Task: estimate the DFT-r2SCAN result for LiSrP in P6₃/mmc.
Answer: total magnetic moment per atom 0.00 Bohr magnetons per atom

Task: estimate the DFT-r2SCAN result for Ba₃Zn₄ in Immm (spin-orbit: if heavy).
Answer: phonon-limited resistivity along the most conductive direction at 300 K 58.69 micro-ohm cm, resistivity anisotropy ρ_max/ρ_min 2.13, phonon-limited resistivity at 77 K from the Ziman formula (r2SCAN, including any spin-orbit correction) 17.88 micro-ohm cm, phonon-limited TCR at 300 K (r2SCAN, including any SOC correction) 0.339 % per K, τ_Drude (300 K, r2SCAN, SOC-corrected where applicable) 6.5 fs and plasma frequency (r2SCAN, with any SOC correction) 3.09 eV

Q: What does Boltzmann equation in r2SCAN+rVV10 give for FeGa₂Se₄ in P-3m1?
A: The wave-like tunneling fraction of the lattice thermal conductivity at 300 K from the Boltzmann transport equation with r2SCAN is 2.78 % and the mean relative phonon linewidth at 300 K (dispersion-corrected r2SCAN) is 2.3 %.

Task: estimate the r2SCAN+rVV10 result for an In₄SbP₃(211) slab in P-43m.
Answer: γ_surf 0.88 J/m²

Task: estimate the HSE06+D3 result for Ba₃Sc₂O₅I₂ in I4/mmm.
Answer: E_f -3.11 eV per atom

Task: estimate the DFT-r2SCAN result for an orthorhombic ZnSiN₂(010) slab in Pna2₁.
Answer: γ_surf 2.24 J/m²

Q: What does DFT-r2SCAN give for a NaPaO₃(110) slab in Pm-3m?
A: The γ_surf is 0.93 J/m².

Q: What does r2SCAN+rVV10 give for Bi₄Te₃Se₃ in R3m?
A: The shear modulus is 19 GPa and the Young modulus is 48 GPa.

Q: What does r2SCAN+rVV10, with independent particles give for PrNi2Sn2 in I4/mmm?
A: The optical constant k of the film at 248 nm is 2.58 and the Re(ñ) of the film at 248 nm is 2.26.

Q: What does DFT-r2SCAN give for Nd₂Ga₂Se in R-3m?
A: The phonon mean free path at which the normalized cumulative κL reaches 0.5 (BTE with r2SCAN, T = 300 K) is 49.0 nm and the four-phonon contribution to the total scattering rate of heat-carrying phonons at 300 K (BTE, r2SCAN) is 6.9 %.

Q: What does r2SCAN, from the optical spectrum give for ErFe2Al in Pmma?
A: The ħω_p (Drude) is 3.47 eV.

Q: What does DFT-PBEsol give for BaCuBi in P6₃/mmc?
A: The average volume per atom is 29.6 Å^3/atom.
When it is measured, the volume is 30.43 Å³/atom (diffraction).

Q: What does AMSET without the carriers' screening of phonons (r2SCAN's bands fitted to HSE06's, with spin-orbit coupling) give for Cd₂ZnSe₃ in Cc?
A: The hole mobility at 600 K (AMSET) is 12 cm²/(V s), the peak thermoelectric power factor (PF) for holes calculated with AMSET at 600 K is 9.1 μW/(cm K²), the Seebeck coefficient calculated with AMSET at 600 K and a hole concentration of 10¹⁹ cm⁻³ is 410 μV/K, the maximum p-type thermoelectric figure of merit at 600 K (assumed κL) is 0.40, the AMSET hole mobility along the second-best axis at 600 K is 12 cm²/(V s) and the intrinsic hole–polar-phonon scattering rate at 600 K is 169.9 per ps.

Q: What does DFT-PBEsol give for GdScO₃ in P6₃cm (temperature: 300, grain: 20) (remark: without scattering by spins)?
A: The largest principal value of the PBEsol BTE lattice thermal conductivity tensor at 300 K is 10.83 W/m·K, the orientation-averaged κph at 300 K with all elements monoisotopic, from PBEsol Boltzmann transport is 10.56 W/m·K, the lattice thermal conductivity along the a axis at 300 K from the Boltzmann transport equation with the PBEsol functional is 10.83 W/m·K, the κL along b at 300 K (BTE, PBEsol) is 10.83 W/m·K and the lattice thermal conductivity κl parallel to c at T = 300 K from Boltzmann transport calculations with the PBEsol functional is 9.50 W/m·K.
As measured, GdScO3 (Pnma) has a thermal conductivity of 3.5 W/(m K) (350 K, 3-omega).

Q: What does DFT-HSE06 give for ZrSe₂S in P2₁/m?
A: The calculated smallest direct gap is 1.39 eV.

Q: What does DFT-HSE06 give for GdVO4 in I41/amd?
A: The mean free path above which phonons carry half of the heat at 300 K (Boltzmann transport, HSE06) is 35.9 nm and the four-phonon scattering fraction for heat-carrying phonons at 300 K (BTE, HSE06) is 6.0 %.

Task: estimate the ensemble Monte Carlo (on r2SCAN's valleys corrected by HSE06) result for ScIn₃S₆ in R3.
Answer: percentage fall in electron velocity from its maximum on doubling the field 28 %, maximum of the electron velocity–field curve 1.026 10⁷ cm/s, field E at which electron vd reaches 90% of v_max 120 kV/cm, electron mobility parallel to the electric field (Monte Carlo) 120 cm²/(V s), electric field at peak electron drift velocity 180 kV/cm and average carrier energy for electrons under a 100 kV/cm applied field 0.073 eV

Task: estimate the r2SCAN+rVV10 result for HfTiCN in R3m.
Answer: hyperbolic window width ΔE 0.00 eV, CIELAB chroma 12, L* 56, a* (+ red, − green) 7, yellowness (b*) -10 and lowest plasma energy ħω_p over all polarisations 6.16 eV

Task: estimate the r2SCAN, of the electrons alone, at long wavelengths result for Ca₂SnO₄ in Pbam.
Answer: refractive index n 1.914 and double refraction 0.057

Q: What does r2SCAN+rVV10 give for ThGeO4 in I41/amd?
A: The total magnetic moment per atom is 0.00 Bohr magnetons per atom.

Q: What does DFT-PBEsol give for Sr₃TaAs₃O in Pnma (temperature: 300)?
A: The largest principal value of the PBEsol BTE lattice thermal conductivity tensor at 300 K is 3.92 W/m·K, the orientation-averaged κph at 300 K with all elements monoisotopic, from PBEsol Boltzmann transport is 3.11 W/m·K, the four-phonon scattering fraction for heat-carrying phonons at 300 K (BTE, PBEsol) is 6.7 %, the PBEsol BTE phonon MFP at 50% thermal conductivity accumulation at 300 K is 30.2 nm, the lattice thermal conductivity along the a axis at 300 K from the Boltzmann transport equation with the PBEsol functional is 3.92 W/m·K and the κL along b at 300 K (BTE, PBEsol) is 3.67 W/m·K.

Task: estimate the r2SCAN+rVV10 result for a Cs₂AgSbCl₆ double perovskite(111) slab in Fm-3m.
Answer: γ_surf 0.27 J/m²

Task: estimate the Ziman's formula (on r2SCAN's electron-phonon coupling, with PBEsol's spin-orbit correction) result for ThHfN₂ in R-3m.
Answer: phonon-limited TCR at 300 K (r2SCAN, including any SOC correction) 0.443 % per K

Q: What does r2SCAN, from the optical spectrum give for Ti3P-type Nb₃Si in P4₂/n?
A: The ħω_p (Drude) is 1.99 eV.

Q: What does DFT-r2SCAN give for La₂Pd₁₅Cd₂ in R-3m?
A: The density is 10.44 g cm⁻³, the signed distance to the hull of all other phases (positive above) is 51 meV/atom, the E_coh is 4.21 eV per atom and the N(EF) is 0.76 per eV per atom.

Task: estimate the phonons alone in r2SCAN, at 300 K result for Sc₃CO₂ in C2/c.
Answer: r2SCAN electron mean free path at 300 K 12.0 nm

Task: estimate the DFT-r2SCAN result for BaPd₄Bi₂ in I4/mcm.
Answer: average volume per atom 22.5 Å^3/atom

Task: estimate the r2SCAN+rVV10 result for delafossite AgInO₂.
Answer: shear modulus 30 GPa and Young modulus 84 GPa

Task: estimate the r2SCAN+rVV10 result for In3Se2S2 in Cm.
Answer: total magnetic moment per atom 0.00 Bohr magnetons per atom

Task: estimate the r2SCAN+rVV10 result for LiSrSb in Pnma.
Answer: average volume per atom 27.1 Å^3/atom
As measured, LiSrSb (Pnma) has a volume of 27.29 Å³/atom (diffraction).

Q: What does DFT-HSE06 give for AgCuCdSiSe4 in I-4?
A: The calculated smallest direct gap is 1.68 eV.

Q: What does Boltzmann equation in r2SCAN+U give for Mg₃NiO₄ in Pm-3m?
A: The relative contribution of phonon coherences to the lattice thermal conductivity at 300 K (BTE, r2SCAN+U) is 1.64 % and the r2SCAN+U average phonon linewidth-to-frequency ratio at 300 K is 0.9 %.